Simulation summary

Calculations on Sr2YAlCr2O7 in Ima2 with r2SCAN+U shifted to the HSE06 gap yield a long-wavelength index of refraction of 2.04, a high-frequency dielectric constant ε_∞ of 4.16, a refractive index at a wavelength of 589 nm of 2.13, an optical anisotropy Δn in the long-wavelength limit of 0.108, a birefringence Δn at 589 nm of 0.182 and an Abbe coefficient of 14.

Calculations on MgScAlO4 in Imma with r2SCAN shifted to the HSE06 gap yield a long-wavelength index of refraction of 1.80, a high-frequency dielectric constant ε_∞ of 3.22, a refractive index at a wavelength of 589 nm of 1.82, an optical anisotropy Δn in the long-wavelength limit of 0.028, a birefringence Δn at 589 nm of 0.030 and an Abbe coefficient of 53. Experiment gives MgScAlO4 (YbFe2O4 type, R-3m) a refractive index of 1.7726 (single crystal, at 589 nm, along c, variable angle spectroscopic ellipsometry).

With r2SCAN shifted to the HSE06 gap, we obtain for KF in Fm-3m a long-wavelength index of refraction of 1.39, a high-frequency dielectric constant ε_∞ of 1.94, a refractive index at a wavelength of 589 nm of 1.40, an Abbe coefficient of 100, an absorption threshold for vertical transitions at α = 1 μm⁻¹ of 8.27 eV and a computed optical absorption onset relative to E_g of 0.01 eV. In experiments on it, the refractive index is 1.355 (cubic, single crystal, at 2000 nm, 298 K) and the electronic permittivity is 1.85.

With r2SCAN+rVV10 shifted to the HSE06 gap, we obtain for Cs3Pb2Br4Cl3 in Imm2 a long-wavelength index of refraction of 1.91, a high-frequency dielectric constant ε_∞ of 3.65, a refractive index at a wavelength of 589 nm of 2.01, an optical anisotropy Δn in the long-wavelength limit of 0.097, a birefringence Δn at 589 nm of 0.154 and an absorption threshold for vertical transitions at α = 1 μm⁻¹ of 2.74 eV.

Calculations on Cs2HgPdF6 in I4/mmm with r2SCAN shifted to the HSE06 gap yield a long-wavelength index of refraction of 1.71, a high-frequency dielectric constant ε_∞ of 2.92, a refractive index at a wavelength of 589 nm of 1.76, an optical anisotropy Δn in the long-wavelength limit of 0.073, a birefringence Δn at 589 nm of 0.124 and an Abbe coefficient of 13.

Calculations on MnP2S6 in C2/c with r2SCAN shifted to the HSE06 gap yield a long-wavelength index of refraction of 2.39, a high-frequency dielectric constant ε_∞ of 5.71, a refractive index at a wavelength of 589 nm of 2.53, an optical anisotropy Δn in the long-wavelength limit of 0.117, a birefringence Δn at 589 nm of 0.131 and an Abbe coefficient of 12.

With r2SCAN shifted to the HSE06 gap, we obtain for SrPdF5 in C2/c a long-wavelength index of refraction of 1.76, a high-frequency dielectric constant ε_∞ of 3.10, a refractive index at a wavelength of 589 nm of 1.92, an optical anisotropy Δn in the long-wavelength limit of 0.492, a birefringence Δn at 589 nm of 0.825 and an absorption threshold for vertical transitions at α = 1 μm⁻¹ of 3.07 eV.

Calculations on MgScNpO6 in P-31c with r2SCAN shifted to the HSE06 gap + spin-orbit coupling yield a long-wavelength index of refraction of 2.20, a high-frequency dielectric constant ε_∞ of 4.85, a refractive index at a wavelength of 589 nm of 2.32, an optical anisotropy Δn in the long-wavelength limit of 0.099, a birefringence Δn at 589 nm of 0.117 and an absorption threshold for vertical transitions at α = 1 μm⁻¹ of 2.64 eV.

Calculations on CsNpS2 in P63/mmc with r2SCAN+rVV10 shifted to the HSE06 gap yield a long-wavelength index of refraction of 2.46, a high-frequency dielectric constant ε_∞ of 6.07, a refractive index at a wavelength of 589 nm of 2.20, an optical anisotropy Δn in the long-wavelength limit of 0.551, a birefringence Δn at 589 nm of 0.202 and an absorption threshold for vertical transitions at α = 1 μm⁻¹ of 1.30 eV.

Calculations on Rb2K2OI2 in I4/mmm with r2SCAN+rVV10 shifted to the HSE06 gap yield a long-wavelength index of refraction of 1.71, a high-frequency dielectric constant ε_∞ of 2.92, a refractive index at a wavelength of 589 nm of 1.76, an optical anisotropy Δn in the long-wavelength limit of 0.037, a birefringence Δn at 589 nm of 0.049 and an absorption threshold for vertical transitions at α = 1 μm⁻¹ of 2.71 eV.

With r2SCAN shifted to the HSE06 gap + spin-orbit coupling, we obtain for CsRb2PbBr5 in Immm a long-wavelength index of refraction of 1.83, a high-frequency dielectric constant ε_∞ of 3.35, a refractive index at a wavelength of 589 nm of 1.94, an optical anisotropy Δn in the long-wavelength limit of 0.125, a birefringence Δn at 589 nm of 0.248 and an Abbe coefficient of 5.7.

Calculations on SrBi2B4O10 in P-1 with r2SCAN shifted to the HSE06 gap + spin-orbit coupling yield a long-wavelength index of refraction of 1.92, a high-frequency dielectric constant ε_∞ of 3.68, a refractive index at a wavelength of 589 nm of 1.97, an optical anisotropy Δn in the long-wavelength limit of 0.070, a birefringence Δn at 589 nm of 0.077 and an Abbe coefficient of 27.

Calculations on K4Cr2O7 in C2 with r2SCAN+U shifted to the HSE06 gap yield a long-wavelength index of refraction of 1.92, a high-frequency dielectric constant ε_∞ of 3.70, a refractive index at a wavelength of 589 nm of 2.25, an optical anisotropy Δn in the long-wavelength limit of 0.323, a birefringence Δn at 589 nm of 0.981 and an absorption threshold for vertical transitions at α = 1 μm⁻¹ of 2.38 eV.

With r2SCAN+rVV10 shifted to the HSE06 gap, we obtain for C15H17F2NO in P-1 a long-wavelength index of refraction of 1.67, a high-frequency dielectric constant ε_∞ of 2.78, a refractive index at a wavelength of 589 nm of 1.69, an optical anisotropy Δn in the long-wavelength limit of 0.150, a birefringence Δn at 589 nm of 0.167 and an Abbe coefficient of 39.

Calculations on Ac3NpP2N8 in P-3m1 with r2SCAN shifted to the HSE06 gap yield a long-wavelength index of refraction of 2.59, a high-frequency dielectric constant ε_∞ of 6.72, a refractive index at a wavelength of 589 nm of 2.84, an optical anisotropy Δn in the long-wavelength limit of 0.003, a birefringence Δn at 589 nm of 0.124 and an absorption threshold for vertical transitions at α = 1 μm⁻¹ of 2.38 eV.

Calculations on K3Mg2SbO6 in C2/m with r2SCAN shifted to the HSE06 gap yield a long-wavelength index of refraction of 1.74, a high-frequency dielectric constant ε_∞ of 3.04, a refractive index at a wavelength of 589 nm of 1.77, an optical anisotropy Δn in the long-wavelength limit of 0.023, a birefringence Δn at 589 nm of 0.024 and an Abbe coefficient of 47.

With r2SCAN shifted to the HSE06 gap, we obtain for BeGaAlSe4 in I-4 a long-wavelength index of refraction of 2.47, a high-frequency dielectric constant ε_∞ of 6.12, a refractive index at a wavelength of 589 nm of 2.61, an optical anisotropy Δn in the long-wavelength limit of 0.003, a birefringence Δn at 589 nm of 0.006 and an Abbe coefficient of 14.

With r2SCAN+rVV10 shifted to the HSE06 gap, we obtain for ordered Rb1.5Li0.5PuS3 in C2/m a long-wavelength index of refraction of 2.30, a high-frequency dielectric constant ε_∞ of 5.30, a refractive index at a wavelength of 589 nm of 2.71, an optical anisotropy Δn in the long-wavelength limit of 0.294, a birefringence Δn at 589 nm of 0.759 and an absorption threshold for vertical transitions at α = 1 μm⁻¹ of 1.85 eV.

Calculations on C4H6N2O7SSr in P-1 with r2SCAN+rVV10 shifted to the HSE06 gap yield a long-wavelength index of refraction of 1.71, a high-frequency dielectric constant ε_∞ of 2.91, a refractive index at a wavelength of 589 nm of 1.74, an optical anisotropy Δn in the long-wavelength limit of 0.255, a birefringence Δn at 589 nm of 0.291 and an Abbe coefficient of 28.

Calculations on Lu3TaO7 in P-1 with r2SCAN shifted to the HSE06 gap yield a long-wavelength index of refraction of 2.02, a high-frequency dielectric constant ε_∞ of 4.08, a refractive index at a wavelength of 589 nm of 2.05, an optical anisotropy Δn in the long-wavelength limit of 0.054, a birefringence Δn at 589 nm of 0.058 and an Abbe coefficient of 42.

Calculations on C16H13NO7Zn in P-1 with r2SCAN+rVV10 shifted to the HSE06 gap yield a long-wavelength index of refraction of 1.83, a high-frequency dielectric constant ε_∞ of 3.33, a refractive index at a wavelength of 589 nm of 1.89, an optical anisotropy Δn in the long-wavelength limit of 0.459, a birefringence Δn at 589 nm of 0.541 and an Abbe coefficient of 16.

With r2SCAN shifted to the HSE06 gap, we obtain for AcHF4 in Cmcm a long-wavelength index of refraction of 1.45, a high-frequency dielectric constant ε_∞ of 2.11, a refractive index at a wavelength of 589 nm of 1.46, an optical anisotropy Δn in the long-wavelength limit of 0.009, a birefringence Δn at 589 nm of 0.009 and an Abbe coefficient of 100.

Calculations on C13H20BrNO2 in P-1 with r2SCAN+rVV10 shifted to the HSE06 gap yield a long-wavelength index of refraction of 1.69, a high-frequency dielectric constant ε_∞ of 2.86, a refractive index at a wavelength of 589 nm of 1.72, an optical anisotropy Δn in the long-wavelength limit of 0.201, a birefringence Δn at 589 nm of 0.234 and an Abbe coefficient of 27.

Calculations on Cs2ZrTe3O12 in R-3m with r2SCAN shifted to the HSE06 gap yield a long-wavelength index of refraction of 1.87, a high-frequency dielectric constant ε_∞ of 3.49, a refractive index at a wavelength of 589 nm of 1.90, an optical anisotropy Δn in the long-wavelength limit of 0.045, a birefringence Δn at 589 nm of 0.051 and an Abbe coefficient of 32.

Calculations on Cd2GeI6 in R-3m with r2SCAN+rVV10 shifted to the HSE06 gap yield a long-wavelength index of refraction of 2.43, a high-frequency dielectric constant ε_∞ of 5.92, a refractive index at a wavelength of 589 nm of 2.62, an optical anisotropy Δn in the long-wavelength limit of 0.073, a birefringence Δn at 589 nm of 0.110 and an Abbe coefficient of 9.2.

Calculations on ordered Sn0.5Ge0.5Se in P21/m with r2SCAN+rVV10 shifted to the HSE06 gap yield a long-wavelength index of refraction of 3.72, a high-frequency dielectric constant ε_∞ of 13.8, a refractive index at a wavelength of 589 nm of 4.85, an optical anisotropy Δn in the long-wavelength limit of 0.228, a birefringence Δn at 589 nm of 0.817 and an absorption threshold for vertical transitions at α = 1 μm⁻¹ of 1.35 eV.

Calculations on C14H26N2O10 in P1 with r2SCAN+rVV10 shifted to the HSE06 gap yield a long-wavelength index of refraction of 1.58, a high-frequency dielectric constant ε_∞ of 2.50, a refractive index at a wavelength of 589 nm of 1.59, an optical anisotropy Δn in the long-wavelength limit of 0.125, a birefringence Δn at 589 nm of 0.131 and an Abbe coefficient of 68.

With r2SCAN+U shifted to the HSE06 gap, we obtain for SrUMoO6 in C2/c a long-wavelength index of refraction of 2.14, a high-frequency dielectric constant ε_∞ of 4.59, a refractive index at a wavelength of 589 nm of 2.31, an optical anisotropy Δn in the long-wavelength limit of 0.319, a birefringence Δn at 589 nm of 0.567 and an absorption threshold for vertical transitions at α = 1 μm⁻¹ of 1.97 eV.

With r2SCAN shifted to the HSE06 gap, we obtain for Gd5AgS8 in I-4 a long-wavelength index of refraction of 2.71, a high-frequency dielectric constant ε_∞ of 7.37, a refractive index at a wavelength of 589 nm of 2.92, an optical anisotropy Δn in the long-wavelength limit of 0.009, a birefringence Δn at 589 nm of 0.027 and an absorption threshold for vertical transitions at α = 1 μm⁻¹ of 2.81 eV.

Calculations on Na2BaOTe in P4/mmm with r2SCAN+rVV10 shifted to the HSE06 gap yield a long-wavelength index of refraction of 2.08, a high-frequency dielectric constant ε_∞ of 4.34, a refractive index at a wavelength of 589 nm of 2.18, an optical anisotropy Δn in the long-wavelength limit of 0.034, a birefringence Δn at 589 nm of 0.057 and an absorption threshold for vertical transitions at α = 1 μm⁻¹ of 3.12 eV.

Calculations on ThH2Po in Pmmn with r2SCAN shifted to the HSE06 gap yield a long-wavelength index of refraction of 3.65, a high-frequency dielectric constant ε_∞ of 13.3, a refractive index at a wavelength of 589 nm of 4.86, an optical anisotropy Δn in the long-wavelength limit of 0.426, a birefringence Δn at 589 nm of 1.345 and an absorption threshold for vertical transitions at α = 1 μm⁻¹ of 1.42 eV.

With r2SCAN shifted to the HSE06 gap, we obtain for MgSn(AsO4)2 in C2/m a long-wavelength index of refraction of 1.78, a high-frequency dielectric constant ε_∞ of 3.16, a refractive index at a wavelength of 589 nm of 1.80, an optical anisotropy Δn in the long-wavelength limit of 0.050, a birefringence Δn at 589 nm of 0.047 and an Abbe coefficient of 43.